| compound | symmetry | system | theory | remark | result | experimental value |
|---|---|---|---|---|---|---|
| PtSeTe | P21/m | (010) surface, 3.9 Å film | LDA+SOC | - | work function 4.47 eV | - |
| Zr4CuSe4S4 | I-4m2 | P substituting for S, 1 in 8 | SG4 | - | density of states within about 0.4 eV of the Fermi level 0.239 states/eV per atom | - |
| orthorhombic InFeIr2O7 (indium iron iridium oxide) | #74 | - | LDA | not the ground state | density of states within about 0.4 eV of the Fermi level 0.699 states/eV per atom; spin polarisation near the Fermi level -13.25 %; largest spin moment on one atom 3.448 μB | - |
| Cu3Sn2Bi | P63/mmc | (10-10) surface, 10.9 Å film | r2SCAN | - | mean distance to the nearest neighbour 2.573 Å; distance between the film's outermost nuclei 9.611 Å; shortest distance between two atoms 2.440 Å | - |
| IrAsTe | P21/c | (100) surface, 12.4 Å film | HISS+SOC | doubtful: it includes the strain energy of another functional's geometry | surface energy 0.87 J/m² | - |
| orthorhombic Fe-Ga compound Fe3Ga | #63 | - | r2SCAN | - | net magnetic moment 1.78 μB per atom | - |
| hexagonal AgAlO2 (silver aluminum oxide) | #194 | As_Ag, 1-in-8 replacement | HSE06 | - | calculated widest gap near the Fermi level 1.050 eV; calculated gap between filled and empty levels 0.000 eV | undoped AgAlO2 (orthorhombic β, Pna21): band gap 2.95 eV |
| NiAs-type NbS | - | Sb_Nb, 1-in-24 replacement | r2SCAN | - | density of states within about 0.4 eV of the Fermi level 0.605 states/eV per atom | - |
| α-Sr2VO4 | I4/mmm | (100) surface, 3.8 Å film | r2SCAN | - | work function 1.84 eV | - |
| In4TeSe2S | Pm | - | rev-vdW-DF2 | - | shear modulus (Hill average) 12.74 GPa; Young's modulus (Hill average) 32.39 GPa; Poisson's ratio (Hill average) 0.271 | - |
| hexagonal CaAuAs (calcium gold arsenide) | #186 | - | PBEsol | without LO-TO splitting | highest zone-center phonon frequency 211 cm⁻¹ | - |
| Ga2V2O7 | C2/m | (110) surface, 9.7 Å film | HISS | - | electron affinity 4.40 eV | - |
| tetragonal ZnAl5S8 (zinc aluminum sulfide) | #119 | neutral Zn_S (next to 3 Al and 1 Zn), 28-atom host supercell, chemical potentials taken from the elemental phases | PBEsol | - | formation energy 4.27 eV | - |
| PbSnS2 | C2/m | (010) surface, 12.3 Å film | HSE06 | doubtful: the cells may differ in a second way, such as a distortion that only some of them made, so their differences needn't come from the stated change | electron affinity 3.25 eV | - |
| tetragonal Ni-Al compound NiAl5 | #140 | Sn_Al (10-fold site), 1-in-40 replacement | r2SCAN | - | density of states within about 0.4 eV of the Fermi level 0.268 states/eV per atom | - |
| trigonal CuRhF6 (copper rhodium fluoride) | #163 | neutral Rh_Cu, cell size N_atoms = 48 | HISS | - | calculated widest gap near the Fermi level 1.716 eV; calculated gap between filled and empty levels 1.716 eV; net spin moment of the cell 10 μB; largest spin moment on one atom 1.283 μB | - |
| trigonal Mg-Ag-In compound Mg2Ag3In | #164 | - | vdW-DF-cx | doubtful: it includes the strain energy of another functional's geometry | formation energy -0.20 eV per atom | - |
| triclinic Sb2SeTe2 | #2 | - | MACE-MPA-0+D3(BJ) (machine-learned potential) | - | volume 29.8 Å³ per atom | Sb2SeTe2 (R-3m): volume 30.32 Å³/atom (302 K, diffraction) |
| beta-MoB2 | #166 | N_B (site 2 of 2), 1-in-16 replacement | PBEsol | - | density of states within about 0.4 eV of the Fermi level 0.346 states/eV per atom | - |
| tetragonal V-W compound V3W | #123 | neutral v_W, cell size N_atoms = 32 | PBEsol | - | density of states within about 0.4 eV of the Fermi level 1.334 states/eV per atom | - |
| trigonal Zr2TiSn2Se10 (zirconium titanium tin selenide) | #156 | neutral V_Sn (site 2 of 2), 45-atom host supercell, chemical potentials taken from the elemental phases | r2SCAN+D3(BJ) | - | formation energy 2.99 eV | - |
| cubic Cs2CrF6 (cesium chromium fluoride) | #225 | (110) facet, film thickness 6.3 Å | r2SCAN+rVV10 | - | electron affinity 5.62 eV | - |
| trigonal La9In3O2 (lanthanum indium oxide) | #164 | Ge_In (site 2 of 2), 1-in-6 replacement | r2SCAN+SOC | - | density of states within about 0.4 eV of the Fermi level 0.896 states/eV per atom | - |
| Cu2GeS3 | Cmc21 | (100) surface, 11.0 Å film | r2SCAN+rVV10 | - | surface energy 0.45 J/m² | - |
| orthorhombic Ca-La-Ir compound Ca2LaIr | #62 | - | PBEsol | - | volume 29.3 Å³ per atom | - |
| hexagonal NbMnAs (niobium manganese arsenide) | #189 | - | PET-OMat-S (machine-learned potential) | not the ground state; without LO-TO splitting | highest zone-center phonon frequency 286 cm⁻¹ | - |
| orthorhombic Ti2WPd3Ge3 (titanium tungsten palladium germanide) | #38 | neutral V_Pd (site 1 of 2), cell size N_atoms = 36 | r2SCAN+SOC | - | density of states within about 0.4 eV of the Fermi level 0.689 states/eV per atom | - |
| orthorhombic Rb-Na-Bi compound RbNa2Bi | #59 | - | PBEsol | without LO-TO splitting | highest zone-center phonon frequency 178 cm⁻¹ | - |
| orthorhombic TiGe (titanium germanide) | #63 | (001) facet, film thickness 5.5 Å | vdW-DF2 | - | work function 4.00 eV | - |
| TiCuGeSi | P4/nmm | (100) surface, 10.8 Å film | LDA | doubtful: it includes the strain energy of another functional's geometry | surface energy 2.20 J/m² | - |
| tetragonal Sr-Zr-Pt compound SrZrPt2(110) | #123 | film thickness 9.6 Å | r2SCAN | - | density of states within about 0.2 eV of the Fermi level 0.589 states/eV per atom | - |
| SrRh6As4 | P-6m2 | neutral Rh vacancy (11-fold site), 33-atom cell | HSE12s | - | density of states within about 0.4 eV of the Fermi level 0.354 states/eV per atom | - |